According to Stillinger-Weber (force field), cubic cadmium sulfide (space group F-43m) (uniaxially strained by +3% along [110]) has a volume of 25.3 Å³ per atom. In the lab, unstrained CdS (F-43m) shows a volume of 24.81 Å³/atom (diffraction).

At the PET-OMat-S+D3(BJ) (machine-learned potential) level, β-indium monoselenide shows a volume of 29.5 Å³ per atom.

At the HSEsol level, CaZn2O3 (space group Immm) shows a volume of 11.2 Å³ per atom.

According to DFT (PBEsol), W2Pt2AlCu (space group P21/m) (-1% (001) biaxial strain) has a volume of 14.4 Å³ per atom.

At the r2SCAN meta-GGA level, ordered Y3Sc0.5Ga0.5N4 (space group P2/m) (+1.5% (001) biaxial strain) shows a volume of 14.0 Å³ per atom.

At the DFT (PBEsol) level, ordered CdSe0.5Te0.5 (space group P-4m2) (uniaxially strained by +1% along [100]) shows a volume of 31.2 Å³ per atom.

According to HISS, A15 Cr3Rh (-0.5% (001) biaxial strain) has a volume of 11.8 Å³ per atom.

According to rev-vdW-DF2, ordered GaTe0.5Se0.5 (space group P-3m1) has a volume of 27.8 Å³ per atom.

According to r2SCAN meta-GGA, Co2Cu7Sn3 (space group Imm2) has a volume of 13.7 Å³ per atom.

At the HSE06 hybrid DFT level, Sr2AlNbO6 (strontium aluminum niobate) (space group Fm-3m) (-3% (001) biaxial strain) shows a volume of 11.3 Å³ per atom.

According to MACE-MPA-0 (machine-learned potential), zircon-type gadolinium vanadate (uniaxially strained by +0.5% along [110]) has a volume of 14.3 Å³ per atom. Experimentally, unstrained GdVO4 (I41/amd) has a volume of 13.86 Å³/atom (293 K, diffraction).

At the r2SCAN meta-GGA level, Sc2WMo (space group P4mm) shows a volume of 19.7 Å³ per atom.

At the PET-OMat-S (machine-learned potential) level, Nb2CN (space group P-3m1) (+1.5% (10-10) biaxial strain) shows a volume of 11.4 Å³ per atom.

According to SCAN+rVV10, KNiCl3 (potassium nickel trichloride) (space group Pm-3m) (remark: not the ground state; doubtful) has a volume of 20.6 Å³ per atom. Experimentally, KNiCl3 (P63cm) has a volume of 23.80 Å³/atom (diffraction).

According to r2SCAN meta-GGA, Cd2Zn3Te2O3 (space group P1) has a volume of 18.7 Å³ per atom.

According to r2SCAN meta-GGA, Ti2Zr2O (space group P4/mmm) (+1.6% biaxial strain in the (110) plane) has a volume of 17.0 Å³ per atom.